First-principles data

Task: estimate the optB88-vdW result for Ba2Ag2SeTeF2 (P4mm) (+3% biaxial strain in the (100) plane).
Answer: energy relative to the unstrained structure 11.00 meV atom⁻¹ and mean in-plane normal stress in the tension-positive convention 2.344 GPa

Q: What does r2SCAN give for tetragonal YCuP2 (I-4m2, no. 119)?
A: The ΔH_f is -0.93 eV/atom.

Task: estimate the r2SCAN result for monoclinic Na2H2Cl3F (Pm, no. 6).
Answer: relative permittivity ε_r (electronic contribution, averaged over directions) 2.259 and long-wavelength refractive index n_∞ averaged over polarisation directions 1.503

Q: What does MACE-MPA-0 (machine-learned potential) give for rhombohedral CuCrSe2 (R3m, no. 160) (external pressure of 10 GPa) (remark: without LO-TO splitting)?
A: The highest phonon wavenumber at q = 0 (without LO–TO splitting) is 293 cm⁻¹.

Task: estimate the Stillinger-Weber (force field) result for zinc-blende CdTe (F-43m) (at 1 GPa).
Answer: atomic volume 33.3 Å³ per atom
Experiment gives CdTe (F-43m) at ambient pressure a volume of 34.01 Å³/atom (diffraction).

Q: What does HSE06 give for orthorhombic Ir2AgZn3 (Cmmm, no. 65)?
A: The ΔH_f is -0.22 eV/atom.

Q: What does MACE-MPA-0 (machine-learned potential) give for tetragonal MgCu2GeTe4 (I-42m, no. 121) (+4.5% (001) biaxial strain)?
A: The energy relative to the unstrained structure is 17.26 meV atom⁻¹ and the mean in-plane normal stress in the tension-positive convention is 2.023 GPa.

Task: estimate the SevenNet-0 (machine-learned potential) result for Ga5P3Sb2 (R3m) (-0.8% uniaxial strain along [11-20]).
Answer: energy relative to the unstrained structure 0.285 meV atom⁻¹ and uniaxial stress σ (positive in tension) -0.466 GPa

Q: What does HSE06+D3(BJ) give for Si3GeS4 (Cm)?
A: The m_e* is 0.28 m₀.

Task: estimate the r²SCAN+rVV10 result for tetragonal IrNiCuAl3 (P4mm, no. 99).
Answer: atomic volume 12.6 Å³ per atom

Task: estimate the r2SCAN result for cubic Mg4AgPt3Sb4 (P-43m, no. 215).
Answer: bulk modulus K 91 GPa

Q: What does HSEsol+SOC give for D0c Pt3Al?
A: The D(E) averaged from about 0.4 eV below to about 0.4 eV above E_F is 0.404 states/eV per atom.